Cd3BiPAs2 (P-6m2, No. 187) | MACE-MPA-0 (machine-learned potential) | bulk modulus: 38 GPa
CsCl-type NiAl | GGA-PBEsol | bulk modulus: 174 GPa; vs measured: bulk modulus 158 GPa
TiTaWCo9 (P4mm, No. 99) | MACE-MPA-0 (machine-learned potential) | bulk modulus: 224 GPa
Cd2AsBr (R-3m, No. 166) | LDA | bulk modulus: 56 GPa
TmFe2In (Fm-3m, No. 225) | PET-OMat-S (machine-learned potential) | bulk modulus: 54 GPa
LiCuIBr (P3m1, No. 156) | optB88-vdW | bulk modulus: 26 GPa
Fe2Co3Au3 (P-4m2, No. 115) | EAM (force field) | bulk modulus: 164 GPa
Ir2NiCu (I4/mmm, No. 139) | MACE-MPA-0 (machine-learned potential) | bulk modulus: 254 GPa
PdAs2 (C2/c, No. 15) | LDA | bulk modulus: 97 GPa
ZrMo2N3 (C2/m) | MACE-MPA-0 (machine-learned potential) | bulk modulus: 270 GPa
CsYZr2O6 (P4/mmm, No. 123) | PET-OMat-S (machine-learned potential) | bulk modulus: 150 GPa
Ge-III | LDA | bulk modulus: 65 GPa; vs measured: bulk modulus 76 GPa (Ge-III, st12, pressure derivative fixed at 5, compression)